Calculated properties

| Crystal | Space group | Case | Method | Remark | Result | measured |
|---|---|---|---|---|---|---|
| Nb2PdS3Se3 | - | neutral point defect V_Se (site 1 of 3) in a sheet, supercell of 27 atoms | r2SCAN | - | DOS near E_F (about ±0.4 eV) 0.343 states/eV per atom | - |
| monoclinic SnSiS2Se2 | Pm | - | r2SCAN+D3(BJ) | - | electron band mass 0.26 m₀ | - |
| tetragonal CoRuSi2 | P4/mmm | - | WC | - | DOS near E_F (about ±0.2 eV) 0.435 states/eV per atom; Fermi velocity averaged over the Fermi surface 4.107 10⁵ m/s | - |
| Ca4BiSbO | Cmcm | - | LDA | - | cell volume per atom 24.5 Å³/atom | - |
| columbium | - | point defect Mn_Nb, x_Mn = 12.5% | LDA | - | DOS near E_F (about ±0.4 eV) 1.102 states/eV per atom | - |
| PbGeSSe | Pmn21 | (100) surface, 8.1 Å film | PET-OMAD-S (machine-learned potential) | - | surface energy per unit area 0.29 J/m2 | - |
| rhombohedral chromium silicon tritelluride | R-3 | nanosheet, layer count 2 | rev-vdW-DF2 | - | mean nearest-neighbour distance 2.538 Å; thickness d from the bottommost to the topmost atom 10.29 Å; mean interlayer distance 6.843 Å | - |
| HfSSe | - | neutral point defect V_Se in a sheet, supercell of 36 atoms | HSE06 | - | calculated largest energy gap near the Fermi level 1.625 eV; largest single-site spin moment (m_max) 0.000 μ_B | - |
| monoclinic In4PAs3 | Pm | - | r2SCAN | - | transverse acoustic velocity v_T in polycrystalline form 2.360 km s⁻¹; Debye temperature from elastic constants 258.7 K | - |
| tetragonal molybdic anhydride | P4/nmm | - | PBEsol | - | formation energy -1.96 eV/atom | MoO3 (MoO3 type, Pnma): formation enthalpy = -745.6 kJ/mol, or -1.932 eV/atom (298 K) |
| ZrSSe | P1 | In substituting for Zr (next to 3 S and 3 Se), 1 in 12 | MACE-MPA-0 (machine-learned potential) | doubtful: it includes the strain energy of another functional's geometry | substitution energy 3.88 eV | - |
| rammelsbergite (nickel diarsenide) | - | (100) surface, 11.7 Å slab | LDA | - | E_vac − E_F 4.98 eV | - |
| Zr2AlN3 | I4/mmm | (001) surface, 20.0 Å film | PBEsol | - | surface energy per unit area 1.80 J/m2 | - |
| BiVP2Br2 | Pm | sheet, 1 layer | r2SCAN | doubtful | DOS near E_F (about ±0.2 eV) 0.300 states/eV per atom; spin polarization P close to the Fermi level 52.13 % | - |
| B2 SiRu | - | (110) surface, 10.3 Å slab | RPBE | - | calculated band-gap energy 0.00 eV | bulk SiRu (P213): band gap = 0.26 eV (electrical transport) |
| hexagonal InTi2C | P63/mmc | (11-20) surface, 4.7 Å slab | PBEsol | - | mean nearest-neighbour distance 2.247 Å; film thickness t from the outermost nuclear positions 3.179 Å; shortest interatomic contact 1.999 Å | - |